When TiO (titanium monoxide) (P63/mmc, hexagonal) is calculated with DFT-PBEsol, the bulk modulus is 250 GPa.
Measurements on ZnTe (cubic ZnS type, F-43m) at ambient pressure find a bulk modulus of 51 GPa (mean cation polyhedral modulus, equals crystal's by symmetry). When cubic zinc telluride (at 2 gigapascals) is calculated with DFT-PBEsol, the bulk modulus is 60 GPa.
We ran GFN1-xTB (tight binding) on In2AlP2As (P3m1, trigonal) and found that its bulk modulus is 64 GPa.
We ran PET-OMat-S (machine-learned potential) on CoPtIrAl3 (P4mm, tetragonal) and found that its bulk modulus is 190 GPa.
We ran DFT-PBEsol on B2NAs (P-4m2, tetragonal) ((001) biaxial strain, ε = +2%) and found that its bulk modulus is 183 GPa.
When ordered Hf0.25Ti0.75C (P4/mmm, tetragonal) is calculated with PET-MAD-S 1.6 (machine-learned potential), the bulk modulus is 229 GPa.
Experiment gives CaSe (NaCl type, Fm-3m) at ambient pressure a bulk modulus of 49 GPa (mean cation polyhedral modulus, equals crystal's by symmetry). When rocksalt calcium selenide (Fm-3m, cubic) (at 4 gigapascals) is calculated with PET-OMAD-S (machine-learned potential), the bulk modulus is 68 GPa.
Experimentally, unstrained GeTe (R3m) has a bulk modulus of 36.7 GPa (resonant ultrasound spectroscopy at room temperature). We ran DFT-PBEsol on α-germanium telluride (R3m, rhombohedral) ((0001) biaxial strain, ε = -2.4%) and found that its bulk modulus is 46 GPa.
We ran DFT-PBEsol on ordered Sc0.75In0.25N (I4/mmm, tetragonal) and found that its bulk modulus is 203 GPa.
We ran DFT-PBEsol on CaCN2 (calcium cyanamide) (R-3m, rhombohedral) and found that its bulk modulus is 75 GPa.
We ran DFT-PBEsol on HfZr2TiN4 (I-4m2) and found that its bulk modulus is 276 GPa.
When RhNiAl2 (P4/mmm, tetragonal) is calculated with MACE-MPA-0 (machine-learned potential), the bulk modulus is 182 GPa.